## ReMoP$_2$Cl$_2$ (space group #8), biaxial ε$_∥$ = -3%, (100) plane
PBE+D3(BJ) results
maximum first-shell bond length around molybdenum: 2.483 Å
ε$_⊥$ (normal to the (100) plane): 2.111 %

## rocksalt zirconium monocarbide
GGA-PBEsol results
remark: doubtful
V/N: 12.7 Å3/atom
measured: volume = 12.98 Å³/atom (298 K, diffraction)

## Hf$_2$InKSe$_6$ (space group #38), at p = 6 GPa
DFT-LDA results
remark: doubtful
N(E) within ~0.2 eV of E$_F$: 0.185 states/eV per atom

## Pu2C3-type lutetium sesquicarbide (space group #220)
SCAN results
remark: doubtful: it includes the strain energy of another functional's geometry
E$_f$: -0.40 eV/atom

## GaInCuO$_4$ (space group #160)
GGA-PBE results
theoretical electronic band gap: 0.00 eV

## ScSbSe2Te, sheet, +1% biaxial strain in its plane
rSCAN results
energy difference ΔE with respect to the unstrained lattice: 1.704 meV atom⁻¹
avg. in-plane σ$_{2D}$ (tension > 0): 0.983 N/m

## WTaSe$_4$, nanosheet
GGA-PBE results
E$_f$: -0.67 eV/atom

## TaNS (space group P21/c)
r²SCAN results
remark: doubtful: the gap is so narrow that the bands may be crossed or inverted
theoretical minimum direct band gap: 0.069 eV

## In$_2$Ni$_3$Cu (space group #187), biaxial ε$_∥$ = -0.5%, (0001) plane
GGA-PBEsol results
N(E) within ~0.2 eV of E$_F$: 0.508 states/eV per atom
energy difference ΔE with respect to the unstrained lattice: 0.885 meV atom⁻¹

## MgZnO2 (space group R-3m)
GGA-PBE results
remark: without LO-TO splitting
highest Γ-point phonon frequency: 522 cm⁻¹

## PbGeO$_2$ (space group #129)
rVV10 results
ρ: 7.153 g/cc
mean nearest-neighbour distance: 2.202 Å
lattice parameter a: 3.856 Å
length of lattice vector c: 9.738 Å
average Pb-site bond length (4 nearest neighbors): 2.319 Å

## NbTaAsSb (space group #44)
GGA-PBE results
V/N: 19.5 Å3/atom

## In2GaAlO6 (space group R3)
SevenNet-0 (machine-learned potential) results
elastic tensor component C$_{44}$: 57.51 GPa
ν (Hill average): 0.310
longitudinal sound speed in the polycrystalline material: 6.237 km s⁻¹
transverse acoustic velocity v$_T$ in polycrystalline form: 3.272 km s⁻¹
Debye temperature Θ$_D$ from the average sound velocity: 488.9 K

## GeSb$_2$S$_4$, nanosheet
r2SCAN+rVV10 results
remark: doubtful
VBM depth below vacuum: 5.13 eV

## NiCoGeSi (space group #26), ε_[100] = +3%, uniaxial
GGA-PBE results
lattice parameter a: 3.370 Å
b-axis lattice constant: 5.846 Å
length of lattice vector c: 5.205 Å
ρ: 7.071 g/cc
mean nearest-neighbour distance: 2.309 Å
d$_{min}$(Ni–first shell): 2.292 Å

## Ga$_2$TeSe (space group #187), P$\bar{6}$m2-type order, 5% pairs of dissimilar atoms
PET-MAD-S 1.6+D3(BJ) (machine-learned potential) results
relative energy vs. the P$\bar{6}$m2 ordering with 30% heteroatomic pairs: 3.214 meV atom⁻¹

## Sn$_2$Ag$_3$Au$_3$ (space group #6), shear strain of +3% between the [001] and [010] directions
PET-OMat-S (machine-learned potential) results
energy difference ΔE with respect to the unstrained lattice: 0.211 meV atom⁻¹
shear stress: 0.140 GPa

## orthorhombic palladium monosilicide, biaxial ε$_∥$ = +0.75%, (001) plane
GGA-PBE results
V/N: 15.2 Å3/atom
measured: unstrained PdSi (Pnma): volume = 14.51 Å³/atom (diffraction)

## SnMgO2, sheet
GGA-PBEsol results
mean nearest-neighbour distance: 2.046 Å
separation of the outermost nuclei along the surface normal: 1.463 Å
lattice parameter a: 3.897 Å
average Mg-site bond length (4 nearest neighbors): 1.981 Å

## CuAl$_2$ (space group #12), biaxial ε$_∥$ = -0.5%, (001) plane
GGA-PBEsol results
N(E) within ~0.2 eV of E$_F$: 0.281 states/eV per atom

## V$_3$WSe$_7$Te (space group #156)
vdW-DF2 results
N(E) within ~0.4 eV of E$_F$: 0.326 states/eV per atom
spin polarisation near the Fermi level: -27.19 %
maximum local spin moment: 1.075 μB

## Ru$_5$Si$_3$ (space group #193), at the lattice parameters of Fe$_5$Si$_3$
GGA-PBE results
N(E) within ~0.4 eV of E$_F$: 0.696 states/eV per atom

## Mg$_2$STe (space group #156), biaxial ε$_∥$ = -1%, (11$\bar{2}$0) plane
MACE-MPA-0+D3(BJ) (machine-learned potential) results
wavenumber of the lowest-lying optical phonon at the Brillouin zone centre (negative if imaginary): 55.74 cm⁻¹

## GaGeN$_2$ (space group #194)
rev-vdW-DF2 results
remark: doubtful: it includes the strain energy of another functional's geometry
E$_f$: 0.34 eV/atom

## NbTaVO$_6$ (space group #12)
GGA-PBEsol results
ρ: 6.944 g/cc
mean nearest-neighbour distance: 1.972 Å
lattice parameter a: 8.926 Å
b-axis lattice constant: 6.784 Å
length of lattice vector c: 7.306 Å
lattice parameter β (conventional cell): 114.5 deg

## cadmium(II) sulfide (space group #186)
r2SCAN+D3(BJ) results
theoretical electronic band gap: 1.61 eV
measured: CdS (hexagonal (greenockite)): band gap = 2.42 eV (direct)

## Ti$_2$CN (space group #166), ε_[1$\bar{1}$00] = +3%, uniaxial
GFN1-xTB (tight binding) results
V/N: 9.6 Å3/atom

## rock-salt CrN (space group Fm-3m)
revPBE results
remark: not the ground state
N(E) within ~0.2 eV of E$_F$: 1.026 states/eV per atom
average Fermi velocity: 2.147 10⁵ m/s
spin polarisation near the Fermi level: 75.15 %
maximum local spin moment: 2.459 μB
measured: ordered moment = 2.4 μB (for Cr, in the orthorhombic phase below the Néel point, by neutron diffraction)

## PtSeTe (space group #156), ε_[11$\bar{2}$0] = +2.4%, uniaxial
GGA-PBEsol results
V/N: 22.0 Å3/atom

## Pb$_2$SiSe$_4$ (space group #14), biaxial ε$_∥$ = -0.75%, (001) plane
GGA-PBEsol results
V/N: 27.7 Å3/atom
measured: unstrained Pb2SiSe4 (P21/c): volume = 27.97 Å³/atom (diffraction)

## BST 50/50 (space group #107), shear strain of +1.5% between the [001] and [100] directions
GGA-PBE results
CBM effective mass: 0.78 m₀

## SnGe$_3$TeSe$_3$ (space group #6), (001) plane strained biaxially by +2.4%, remaining dimensions unchanged
HSE06@PBE results
theoretical electronic band gap: 1.22 eV